formula; symmetry; method; cell volume per atom [Å^3/atom]; experiment
Ti8In4BN3; No. 164; r2SCAN+rVV10; 15; -
lithium rhodium antimonide LiRh2Sb; No. 216; DFT-r2SCAN; 15; -
silver rhodium sulfide AgRhS2; No. 166; DFT-r2SCAN; 19; -
lead zinc sulfide PbZn2S3; No. 31; r2SCAN+rVV10; 22; -
ordered TaSe0.5S1.5; No. 164; DFT-r2SCAN; 21; -
actinium nickel bromide Ac2Ni2Br; No. 187; r2SCAN+rVV10; 26; -
Hg2(OH)F3·H2O; No. 6; r2SCAN+D4; 12; -
PtZnSn intermetallic; No. 216; DFT-r2SCAN; 20; -
vacancy-ordered double perovskite K2PdBr6; -; rev-vdW-DF2; 30; -
lutetium indium fluoride LuIn2F9; No. 15; DFT-r2SCAN; 19; -
titanium molybdenum gallium hydride Ti3Mo2Ga3H; No. 12; DFT-r2SCAN; 14; -
lanthanum palladium antimonide LaPd2Sb2; No. 129; DFT-r2SCAN; 23; -
RbAg2VS4; I-42m; r2SCAN+rVV10; 23; -
ThTiO4; I41/a; r2SCAN+rVV10; 13; -
lanthanum silver oxide LaAgO3; No. 62; DFT-r2SCAN; 14; -
lithium molybdenum beryllium boride LiMoBeB2; No. 119; DFT-r2SCAN; 9; -
KCrO2; R-3m; r2SCAN+U; 12; volume 11.97 Å³/atom (diffraction)
ThIrSb; P63mc; DFT-r2SCAN; 24; -
YRhGa intermetallic; No. 62; DFT-r2SCAN; 19; -
yttrium nickel phosphide YNi4P2; No. 136; r2SCAN+rVV10; 13; -
titanium carbide Ti7C; No. 156; DFT-PBEsol; 15; -
DyTl2In; P4/mmm; DFT-r2SCAN; 26; -
La3MgO4N; No. 123; DFT-HSE06; 15; -
wurtzite-stannite Cu2ZnSiS4; -; DFT-r2SCAN; 18; volume 18.26 Å³/atom (296 K, diffraction)